DFT results

Calculations on trigonal Se (space group P3_121) (+4.5% biaxial strain in the (0001) plane, other dimensions held) with HSE06+D3(BJ) yield a theoretical E_g^dir of 2.048 eV. Experimentally, unstrained Se (P3221) has a smallest direct gap of 1.95 eV (at an unstated temperature).

Calculations on gamma-CsPbI3 (+1% biaxial strain in the (001) plane) with LDA yield a theoretical E_g^dir of 2.368 eV.

Calculations on alpha′-Ga2S3 (space group Cc) (-1.5% uniaxial strain along [010]) with M11 yield a theoretical E_g^dir of 7.835 eV. Experimentally, unstrained Ga2S3 (monoclinic, Cc) has a band gap of 3.05 eV (single crystal, 300 K, thermoreflectance).

With HSE06, we obtain for Ag2 Pb1 Si1 Te4 (space group I-42m) a theoretical E_g^dir of 1.585 eV and a harmonic average of the effective mass of holes over crystal directions of 0.325 m0.

Calculations on ordered Na0.5Li0.5SnBr3 (space group R3) with HISS+SOC yield a theoretical E_g^dir of 3.882 eV, a harmonic average of the effective mass of holes over crystal directions of 1.138 m0, a G_H of 4.11 GPa, an E_Hill of 10.70 GPa, a C11 of 16.53 GPa and a C12 of 9.42 GPa.

With revPBE0+SOC, we obtain for F6 Hf1 Mg1 (space group R-3) (on the lattice of MgTiF6) a theoretical E_g^dir of 10.92 eV.

With evGW@r2SCAN, we obtain for Cl6 Ge1 K2 (space group I4/m) a theoretical E_g^dir of 5.689 eV.

With HSE06, we obtain for Ag3 O4 P1 (space group R3c) a theoretical E_g^dir of 2.197 eV.